Computed values

As measured, MnFe2O4 (Fd-3m) has an ordered moment of 4.6 μB (spinel, for Mn, 4.2 K, tetrahedral A site, neutron diffraction) and a saturation magnetisation of 0.5 T (298 K). Within r2SCAN+U, spinel MnFe2O4 is found to have a largest site-resolved magnetic moment of 3.99 Bohr magnetons, a magnetisation μ0M of 0.75 T and an energy advantage of parallel spin alignment over the best alternative arrangement of -170 meV per magnetic atom.
KLiBa2Ir2O9 (space group P63/mmc) was studied in r2SCAN (remark: the magnetic order is undecided), where its largest site-resolved magnetic moment equals 0.93 Bohr magnetons and its magnetisation μ0M equals 0.00 T.
When Ni0.75Pd0.25 (alloy, Fm-3m) is measured, the saturation moment per atom is 0.59 μB. L12 Ni3Pd (space group Pm-3m) was studied in r2SCAN, where its largest site-resolved magnetic moment equals 0.88 Bohr magnetons, its magnetisation μ0M equals 0.67 T, its absolute value of the spin polarization at EF equals 78 % and its energy advantage of parallel spin alignment over the best alternative arrangement equals 89 meV per magnetic atom.
Within r2SCAN+U, MgVSiO4 (space group Imma) is found to have a largest site-resolved magnetic moment of 2.14 Bohr magnetons, a magnetisation μ0M of 0.00 T and an energy advantage of parallel spin alignment over the best alternative arrangement of -238 meV per magnetic atom.